## half-Heusler NbFeSb
DFT-r2SCAN results
Voigt–Reuss–Hill shear modulus: 88.88 GPa
Hill-averaged Young's modulus: 228.9 GPa
C11: 342.4 GPa
C12: 98.63 GPa
C44: 71.82 GPa

## TiN, +1% [001] uniaxial strain
DFT-PBEsol results
remark: without LO-TO splitting
highest optical phonon frequency at Γ: 540 cm^-1

## ordered WS₁.₅Te₀.₅ (Pmc2₁, no. 26), -3.6% [100] uniaxial strain
PET-OMat-S+D3(BJ) (machine-learned potential) results
V/N: 19 Å3/atom

## GdPd₉Ga₂ (I4₁/amd, no. 141)
PBE+U results
largest local spin magnetic moment μ_spin: 6.900 Bohr magnetons

## 2H delafossite CuAlO₂, biaxially strained by +2.4% in the (0001) plane, cell otherwise fixed
DFT-PBEsol results
remark: without LO-TO splitting
highest optical phonon frequency at Γ: 797 cm^-1
experimental value: unstrained CuAlO2 (delafossite, R-3m): highest zone-centre phonon 767 cm⁻¹ (powder, Raman spectroscopy)

## Zr2TiSSe5 (Cm), at 2 GPa
r²SCAN+D3(BJ) results
V/N: 23 Å3/atom

## Ba₂PbHfO₆ (Fm-3m, no. 225)
PW91 results
calculated minimum direct band gap: 1.583 eV

## SiO2 (P6322), -1.5% biaxial strain in the (11-20) plane
DFT-r2SCAN results
conduction-band effective mass: 0.55 m₀
experimental value: SiO2 (amorphous): electron mass 0.5 m_e (film, tunnelling effective mass, thermally grown thin oxide, Fowler-Nordheim tunnelling)